When Ti6MnP2 (P-62m) is calculated with GGA-PBEsol, the cell volume per atom is 14 Å³/atom.
When NaAuSe2 (P21/c) is calculated with GGA-PBEsol, the cell volume per atom is 24 Å³/atom. Measurements on it find a volume of 23.74 Å³/atom (diffraction).
When RuAg2SOF4 (Cm) is calculated with LDA (remark: doubtful: it relaxed to a cell whose proportions differ from the given one's by over 8%), the cell volume per atom is 13 Å³/atom.
When SrCaIn2Al2Te4Se4 (P2) is calculated with PET-MAD-S 1.6+D3(BJ) (machine-learned potential), the cell volume per atom is 30 Å³/atom.
When rock-salt magnesium selenide is calculated with GGA-PBEsol, the cell volume per atom is 20 Å³/atom.
When Y4ScAs5 (I4/m) is calculated with GGA-PBEsol, the cell volume per atom is 23 Å³/atom.
When Si2Se (P2_1/m) is calculated with rev-vdW-DF2 (remark: doubtful: it relaxed to a cell whose proportions differ from the given one's by over 8%), the cell volume per atom is 23 Å³/atom.
When Mn5FeCo4 (P4/mmm) is calculated with MEAM (force field), the cell volume per atom is 11 Å³/atom.
When BeZnS2 (I-42d) is calculated with HSE, the cell volume per atom is 17 Å³/atom.
When MgCdSSe (Pmc2_1) is calculated with GGA-PBEsol, the cell volume per atom is 25 Å³/atom.
When Ti2CPb (C2/m) is calculated with LDA, the cell volume per atom is 15 Å³/atom.
When HfTi5Co4Li6 (Amm2) is calculated with r²SCAN, the cell volume per atom is 15 Å³/atom.